First-principles data

tausonite (strontium titanium oxide), under uniaxial strain of +1.5% in the [111] direction
functional: SevenNet-l3i5 (machine-learned potential)
volume: 12.4 Å³/atom
measured: unstrained SrTiO3 (Pm-3m): volume 11.91 Å³/atom (diffraction)